First-principles data

According to PET-MAD-S 1.6 (machine-learned potential), Ta4NbC5 (R-3m) (remark: without LO-TO splitting) has a highest zone-center phonon of 610 cm-1. At the PBE level, LiCuS (P63/mmc) (+3% biaxial strain in the (0001) plane) (remark: without LO-TO splitting) shows a highest zone-center phonon of 340 cm-1. When KBr (Fm-3m) is measured, the highest zone-centre phonon is 115 cm⁻¹ (film, far-infrared transmission). According to PBE, B2 KBr (remark: without LO-TO splitting) has a highest zone-center phonon of 76 cm-1. At the MACE-MPA-0 (machine-learned potential) level, tetragonal PbNbSr<sub>2</sub>O<sub>6</sub> (P4/mmm, no. 123) (remark: without LO-TO splitting) shows a highest zone-center phonon of 620 cm-1. At the PBEsol level, orthorhombic CsGeI<sub>2</sub>Br (Pmmm, no. 47) (-1% isotropic strain within the (001) plane) (remark: without LO-TO splitting) shows a highest zone-center phonon of 142 cm-1. At the PBE level, an isolated sheet of ordered Hf<sub>0.5</sub>Zr<sub>0.5</sub>S<sub>2</sub> (uniaxially strained by +2.4% along a shortest lattice vector) (remark: without LO-TO splitting) shows a highest zone-center phonon of 318 cm-1. According to PBE, CsCl-type MgPd (Pm-3m) (remark: doubtful; without LO-TO splitting) has a highest zone-center phonon of 215 cm-1. At the PET-OMat-S (machine-learned potential) level, trigonal ordered Hg<sub>0.5</sub>Zn<sub>0.5</sub>S (P3m1, no. 156) (cell parameters taken from HgZnSe<sub>2</sub>) (remark: without LO-TO splitting) shows a highest zone-center phonon of 245 cm-1. At the MACE-MPA-0 (machine-learned potential) level, tetragonal AgCuCl<sub>2</sub> (P-4m2, no. 115) (remark: without LO-TO splitting) shows a highest zone-center phonon of 207 cm-1. At the PET-OMAD-S (machine-learned potential) level, an isolated sheet of InAuS<sub>2</sub> (cell parameters taken from AuInSe<sub>2</sub>) (remark: without LO-TO splitting) shows a highest zone-center phonon of 302 cm-1. At the PBEsol level, tetragonal ordered Sc<sub>0.25</sub>Ga<sub>0.5</sub>Al<sub>0.25</sub>N (P-42m, no. 111) (remark: without LO-TO splitting) shows a highest zone-center phonon of 692 cm-1. According to PBEsol, tetragonal TlCr<sub>2</sub> (I4/mmm, no. 139) (-1.5% isotropic strain within the (001) plane) (remark: without LO-TO splitting) has a highest zone-center phonon of 353 cm-1. According to SevenNet-0 (machine-learned potential), tetragonal ZrCo<sub>2</sub>Si<sub>2</sub> (I4/mmm, no. 139) (-2.25% [110] uniaxial strain) (remark: without LO-TO splitting) has a highest zone-center phonon of 451 cm-1. At the PET-MAD-S 1.6 (machine-learned potential) level, tetragonal Sr<sub>2</sub>NaCBr (P4mm, no. 99) (remark: without LO-TO splitting) shows a highest zone-center phonon of 337 cm-1. Measurements on unstrained AgBr (NaCl type, Fm-3m) find a zone-centre TO phonon of 79 cm⁻¹. At the SCAN level, cubic AgBr (Fm-3m, no. 225) (cell parameters taken from AgCl) (remark: without LO-TO splitting) shows a highest zone-center phonon of 126 cm-1. According to PBEsol, cubic Nb<sub>2</sub>Hg<sub>2</sub>O<sub>7</sub> (Fd-3m, no. 227) (+1% isotropic strain within the (001) plane) (remark: without LO-TO splitting) has a highest zone-center phonon of 861 cm-1. According to r2SCAN, tetragonal ordered In<sub>0.5</sub>Al<sub>0.5</sub>N (P4/mmm, no. 123) (remark: without LO-TO splitting) has a highest zone-center phonon of 655 cm-1. At the PET-OMat-S (machine-learned potential) level, orthorhombic TaVGe<sub>4</sub> (Pmc2<sub>1</sub>, no. 26) (remark: without LO-TO splitting) shows a highest zone-center phonon of 308 cm-1. At the PET-OMat-S (machine-learned potential) level, cubic Al<sub>2</sub>Ti (Fm-3m, no. 225) (cell parameters taken from PtAl<sub>2</sub>) (remark: without LO-TO splitting) shows a highest zone-center phonon of 384 cm-1. According to PET-OMAD-S (machine-learned potential), an isolated sheet of GaSe (uniaxially strained by +1.5% along a shortest lattice vector) (remark: without LO-TO splitting) has a highest zone-center phonon of 296 cm-1. At the MACE-MPA-0 (machine-learned potential) level, tetragonal GaScYN<sub>3</sub> (I4mm, no. 107) (cell parameters taken from YScInN<sub>3</sub>) (remark: without LO-TO splitting) shows a highest zone-center phonon of 577 cm-1. According to GFN1-xTB (tight binding), tetragonal NbSi<sub>3</sub>C<sub>4</sub> (P-4m2, no. 115) (remark: without LO-TO splitting) has a highest zone-center phonon of 755 cm-1. At the rVV10 level, hexagonal PbScAsBr<sub>2</sub> (P-6m2, no. 187) (remark: without LO-TO splitting) shows a highest zone-center phonon of 306 cm-1. At the LDA level, cubic V<sub>2</sub>Ni (Fm-3m, no. 225) (remark: without LO-TO splitting) shows a highest zone-center phonon of 241 cm-1. According to PET-OMAD-S+D3(BJ) (machine-learned potential), WMoSe4 (Pmmn) (-4.5% uniaxial strain along [001], other dimensions held) (remark: without LO-TO splitting) has a highest zone-center phonon of 357 cm-1. According to PBE, B2 AgMg (Pm-3m, no. 221) (+1.5% [110] uniaxial strain) (remark: without LO-TO splitting) has a highest zone-center phonon of 198 cm-1. In the lab, CdO (rocksalt, Fm-3m) shows a highest zone-centre phonon of 262 cm⁻¹ (infrared measurements). At the LDA level, CdO (P4/nmm) (remark: without LO-TO splitting) shows a highest zone-center phonon of 448 cm-1. According to SevenNet-0 (machine-learned potential), tetragonal SnNaO<sub>3</sub> (P4mm, no. 99) (remark: without LO-TO splitting) has a highest zone-center phonon of 593 cm-1. At the MACE-MPA-0 (machine-learned potential) level, θ-TaN (P-6m2, no. 187) ((0001)-plane biaxial strain: -3%, cell clamped out of plane) (remark: without LO-TO splitting) shows a highest zone-center phonon of 544 cm-1. According to PBEsol, matlockite-type SrFI (remark: without LO-TO splitting) has a highest zone-center phonon of 289 cm-1. According to PET-OMat-S (machine-learned potential), orthorhombic PbCd<sub>3</sub>Se<sub>4</sub> (Amm2, no. 38) (remark: without LO-TO splitting) has a highest zone-center phonon of 165 cm-1. At the PET-OMAD-S (machine-learned potential) level, rhombohedral TlMg<sub>4</sub>Sb (R-3m, no. 166) (remark: without LO-TO splitting) shows a highest zone-center phonon of 240 cm-1.